We ran DFT-PBEsol on a (110)-oriented surface of rock-salt lutetium monoselenide (3.9 Å film) and found that its surface energy is 0.99 J/m2.
When a (112̄0)-oriented surface of rhombohedral MgSSnTe (R3m) (6.1 Å film) is calculated with DFT (LDA), the ionization energy is 5.06 eV.
We ran DFT-r2SCAN on the (11-20) surface of MoP (P63/mmc) (8.0 Å film) and found that its density of states within about 0.2 eV of the Fermi level is 0.729 states/eV per atom.
Experiment gives undoped MgSiO3 (enstatite, Pbca) a band gap of 8.8 eV (300 K, normal-incidence specular reflectance). When a neutral Mg vacancy in MgSiO3 (R3c) (40-atom cell) is calculated with PBE0, the computed widest gap near the Fermi level is 6.226 eV, the computed gap between filled and empty levels is 0.990 eV, the net spin moment of the cell is 2 μB and the largest spin moment on one atom is 0.309 μB.
We ran PBE+D3(BJ) on rhombohedral Se₂SnZn (R3m) and found that its volume is 26.7 Å³/atom.
When a (112̄0)-oriented surface of rhombohedral PbSSeSn (R3m) (8.5 Å film) is calculated with HSE06@PBE, the computed smallest direct gap is 1.666 eV.
When a (100)-oriented surface of tetragonal ordered Sn₀.₅Si₀.₅O₂ (I4̄) (5.3 Å film) is calculated with HSEsol, the ionization energy is 8.98 eV.
When Hf2TiN3 (Immm) is calculated with MACE-MPA-0 (machine-learned potential), the energy of formation is -1.79 eV/atom.
We ran DFT-PBEsol on monoclinic Pb₆S₂SeTe₃ (Cm) and found that its energy of mixing from Pb2SeTe and Pb2STe in the Cm structure is 4.535 meV/atom.
When the (100) surface of θ-Al2O3 (C2/m) (11.6 Å film) is calculated with DFT (LDA), the ionization energy is 7.16 eV.
As measured, bulk GeS (Pnma) has a smallest direct gap of 1.6 eV (single crystal, room-temperature absorption). When a sheet of orthorhombic GeS (Pnma) (3 layers) is calculated with PBE0@PBE, the computed smallest direct gap is 2.648 eV.
We ran DFT (LDA) on a (101̄1)-oriented surface of rhombohedral AlGaO₃ (R3̄) (8.1 Å film) and found that its ionization energy is 7.50 eV.
We ran DFT-r2SCAN on a (100)-oriented surface of MnP-type platinum monosilicide (11.2 Å film) and found that its surface energy is 1.60 J/m2.
We ran PET-OMAD-S+D3(BJ) (machine-learned potential) on trigonal ordered GeS₁.₇₅Se₀.₂₅ (P3m1) and found that its volume is 18.5 Å³/atom.
Experimentally, KI (Fm-3m) has an ionisation energy of 7.19 eV (photoelectric threshold). When a (110)-oriented surface of CsCl-type potassium iodide (6.1 Å film) is calculated with DFT-r2SCAN, the ionization energy is 5.36 eV.
We ran DFT-PBEsol on N_O (site 2 of 2) in rhombohedral AlGa₂O₆Sc (R3) (16.7% N) and found that its net spin moment of the cell is 1 μB and its largest spin moment on one atom is 0.499 μB.
We ran DFT-PBEsol on Pd_Ge[0] (next to 6 Pd and 3 Ti) in trigonal GePdTi (P31m) (27-atom cell) and found that its mean outward shift of the defect site's first shell of neighbours is 0.024 Å and its largest shift of a host atom is 0.150 Å.
When Cd_Ga (site 5 of 5) in trigonal AlGa₅N₆ (P3m1) (1 in 20) is calculated with DFT (LDA) (remark: doubtful: it includes the strain energy of another functional's geometry), the substitution energy is 4.08 eV.
In the lab, the (111) surface of Cu (Fm-3m) shows a work function of 4.94 eV (fcc, (111) face, photoemission spectral width with He I). When a (111)-oriented surface of cubic copper (Fm3̄m) (16.5 Å film) is calculated with PBEsol+D3(BJ), the work function is 4.94 eV.
As measured, Fe (Im-3m) has a longitudinal speed of sound of 5.96 km/s (bulk (plate) velocity), a transverse speed of sound of 3240 m/s (293 K) and a Debye temperature of 467 K (bulk Fe, approximate value). When cubic elemental iron (Fm3̄m) is calculated with MEAM (force field), the longitudinal speed of sound in a polycrystal is 5.399 km/s, the transverse speed of sound in a polycrystal is 2.334 km/s and the elastic Debye temperature is 345.0 K.
When a (001)-oriented surface of pyrite-type tin(IV) oxide (10.2 Å film) is calculated with SevenNet-0 (machine-learned potential), the surface energy is 1.30 J/m2.
When cubic V₃W (Fm3̄m) is calculated with PET-OMat-S (machine-learned potential), the energy of mixing from V and W in the Im-3m structure is -42.84 meV/atom.
When monoclinic Cd₂SSeTe₂Zn₂ (Pm) is calculated with Stillinger-Weber (force field), the volume is 27.2 Å³/atom.
When a (110)-oriented surface of D03 triiron silicide (5.9 Å film) is calculated with DFT-PBE (remark: doubtful), the density of states within about 0.2 eV of the Fermi level is 0.965 states/eV per atom and the spin polarisation near the Fermi level is -40.66 %.
When monoclinic Al₃B₂GaP₆ (Pm) is calculated with PW91 (remark: doubtful: it includes the strain energy of another functional's geometry), the energy of formation is -0.34 eV/atom.
We ran DFT-r2SCAN on the (110) surface of VCo2Al (Fm-3m) (6.0 Å film) (remark: doubtful) and found that its net moment is 0.16 μB/atom.
When a (100)-oriented surface of double perovskite strontium nickel molybdate (I4/m) (5.6 Å film) is calculated with DFT-PBE (remark: not the ground state), the net moment is 0.20 μB/atom.
When a (112̄0)-oriented surface of trigonal ordered In₀.₅Al₀.₅Sb (P3m1) (11.2 Å film) is calculated with RPBE, the computed smallest direct gap is 1.227 eV.
When the (001) surface of ZrTiO4 (P2/c) (7.7 Å film) is calculated with DFT-PBE, the electron affinity is 3.75 eV.
We ran rigid-ion Morse (force field) on monoclinic GeO₈Sn₂Zr (Pm) and found that its bulk modulus is 240 GPa.
In the lab, AgF (Fm-3m) shows a volume of 14.89 Å³/atom (diffraction). We ran DFT-PBE on AgF (I4/mmm) and found that its volume is 15.9 Å³/atom.
When HfZrC2 (R-3m) is calculated with revPBE (remark: doubtful), the density of states within about 0.4 eV of the Fermi level is 0.141 states/eV per atom.